compound	symmetry	system	experiment	functional	remark	result
ordered Mg$_{0.5}$Zn$_{0.5}$O	P3m1	superlattice with a 3 + 3 repeat	-	hybrid DFT (HSE06)	-	volume 11.9 Å3/atom
Mo$_{2}$NbZrSi$_{2}$	Pmn2$_{1}$	-	-	DFT (LDA)	doubtful: it includes the strain energy of another functional's geometry	ΔE$_{f}$ -0.64 eV per atom
In$_{2}$Au	P6$_{3}$/mmc	-	In2Au (Fm-3m): formation enthalpy = -18 kcal/mol (298.15 K)	PET-OMAD-S (machine-learned potential)	-	ΔE$_{f}$ -0.10 eV per atom
ordered KGeAs$_{0.5}$Sb$_{0.25}$P$_{0.25}$	Cm	-	-	DFT (r2SCAN)	-	ΔE$_{f}$ -0.36 eV per atom
GaSe	-	ultrathin sheet	-	HSEsol	-	theoretical minimum direct energy gap 2.771 eV
Ga$_{2}$CuNi$_{3}$TiHf	P3m1	superlattice with a 1 + 1 repeat	-	DFT-PBEsol	-	electronic DOS in a window of about ±0.4 eV centered on the Fermi energy 0.572 states/eV per atom
CuAlPd$_{2}$	Pmmm	superlattice with a 3 + 3 repeat	-	SG4	-	ΔE$_{f}$ -0.57 eV per atom
ordered Pd$_{2}$AgZn$_{0.5}$Hg$_{0.5}$	P4/mmm	superlattice with a 1 + 1 repeat	-	MACE-MPA-0 (machine-learned potential)	-	compression modulus 116 GPa
1T-PtSe$_{2}$	-	-	PtSe2 (layered, P-3m1): C33 = 31.8 GPa (film, low-frequency Raman and coherent phonon spectroscopy)	rev-vdW-DF2	-	elastic modulus C$_{33}$ 45.02 GPa; elastic modulus C$_{44}$ 35.85 GPa; Poisson's ratio (Voigt–Reuss–Hill average) 0.242
NbSe$_{2}$	R$\bar{3}$m	-	-	GFN1-xTB (tight binding)	-	electronic DOS in a window of about ±0.4 eV centered on the Fermi energy 1.123 states/eV per atom
V3Mo3RhGa	R-3	2 + 2 superlattice	-	DFT (r2SCAN)	-	electronic DOS in a window of about ±0.4 eV centered on the Fermi energy 1.021 states/eV per atom
ordered CrHf$_{0.5}$Zr$_{0.5}$TaC$_{3}$	Pmn2$_{1}$	superlattice with a 2 + 2 repeat	-	DFT-PBEsol	not the ground state	average bond length from Hf to its 6 closest atoms 2.237 Å